Computed values

Crystal, Space group, Case, Method, Remark, Result, lab value
cubic zinc metatitanate (ZnTiO3), "Pm-3m, #221", -, r2SCAN, -, V/N 11 Å³ per atom, -
rhombohedral AuAg2PdIn, "R3m, #160", -, WC, -, calculated bandgap energy 0.0 eV, -
tetragonal Ti2VC3, "I4/mmm, #139", -, PBEsol, -, K_0 285 GPa, -
cubic dipotassium hexaiodoplatinate, -, -, TPSS, -, formation energy -0.8 eV/atom, -
monoclinic IrPt2Ni5Si8, "Pm, #6", biaxially strained by +1.2% in the (001) plane, LDA, -, calculated bandgap energy 0.0 eV, -
orthorhombic Pb3SnTi2O9, "Cmmm, #65", -, PBEsol, -, V/N 13 Å³ per atom, -
rhombohedral HfZrCN, "R3m, #160", -, LDA, doubtful: it includes the strain energy of another functional's geometry, formation energy -1.6 eV/atom, -
monoclinic Ag3Zn3SnGe, "Pm, #6", -, PBEsol, -, electronic density of states near the Fermi level (within about 0.2 eV) 0.286 states/eV per atom, -
In5Sn, R32, -, PBEsol, -, V/N 26 Å³ per atom, -
tetragonal LiAgSe, "P4/nmm, #129", biaxially strained by +2% in the (001) plane, revTPSS, -, V/N 18 Å³ per atom, -
trigonal WVS2Te2, "P3m1, #156", -, r2SCAN+rVV10, -, net magnetic moment μ 0.2 μ_B/atom, -
SiGe, Pmma, at 6 GPa, r2SCAN, -, calculated min. direct gap 0.691 eV, -
MgHgIn4S8, F-43m, +4.5% biaxial strain in the (110) plane, r2SCAN, -, V/N 24 Å³ per atom, -
Pb2RuZrO6, I4/m, -, r2SCAN, -, electronic density of states near the Fermi level (within about 0.2 eV) 0.272 states/eV per atom; spin polarization near the Fermi level -100 %; highest spin moment of any atom 1.458 Bohr magnetons, -
tetragonal Sr2HfZrO6, "P4/mmm, #123", under an applied pressure of 4 GPa, PBEsol, -, V/N 14 Å³ per atom, -
trigonal HgZnS2, "P3m1, #156", under an applied pressure of 3 GPa, Stillinger-Weber (force field), -, V/N 22 Å³ per atom, -
corundum-type gallium sesquioxide, -, -2.4% [11-20] uniaxial strain, PBEsol, -, a-axis length 5.014 Å; cell length c 13.53 Å; mass density 6.452 g/cm3; nearest-neighbor distance averaged over all atoms 1.915 Å; d_min(O–first shell) 1.909 Å; longest center-to-vertex distance in the O coordination polyhedron 2.106 Å, "unstrained Ga2O3 (α (corundum type), R-3c): density = 6.4762 g/cm³ (297 K, X-ray density); unstrained Ga2O3 (α, D5_1 type, R-3c): a = 4.96, c = 13.42 Å"
trigonal ScLuAl2O6, "P-3m1, #164", -, MACE-MPA-0 (machine-learned potential), -, V/N 11 Å³ per atom, -
orthorhombic Fe3CoPt3Ni5, "Pmm2, #25", biaxially strained by +3% in the (001) plane, PBE, -, net magnetic moment μ 1.3 μ_B/atom, -
cubic BST 50/50 (BaSrTi2O6), "Fm-3m, #225", -, LAK, -, calculated bandgap energy 2.5 eV, "Ba0.5Sr0.5TiO3 (alloy, Pm-3m): optical gap = 3.05 eV (film, spin-coated at 5500 rpm on Si(100), annealed 850 C, reflectance Tauc plot)"
orthorhombic Ca2InNiO5, "Ima2, #46", -, PBE+U, -, highest spin moment of any atom 1.490 Bohr magnetons, -
monoclinic ZnGaS2Cl, "P2/m, #10", under an applied pressure of 1.5 GPa, HSE06, -, calculated min. direct gap 1.978 eV, -
tetragonal HfTi3O8, "I4/mmm, #139", -, PBE, -, formation energy -2.9 eV/atom, -
rhombohedral yttrium monoaluminate (YAlO3), "R-3c, #167", -, PBE, -, wavenumber of the lowest-lying optical phonon at the Brillouin zone centre (negative if imaginary) 25.06 cm-1; direction-averaged optical dielectric constant 4.238; static refractive index n(0) averaged over directions 2.059; optical birefringence (extraordinary minus ordinary) -0.047, "YAlO3 (Pnma): size of the birefringence = 0.017 (single crystal, at 589 nm); YAlO3 (orthorhombic distorted perovskite (Pbnm), Pnma): electronic permittivity = 3.7 (single crystal, along c, 300 K, spectroscopic ellipsometry); YAlO3 (perovskite): refractive index = 1.94 (emission peak 347 nm)"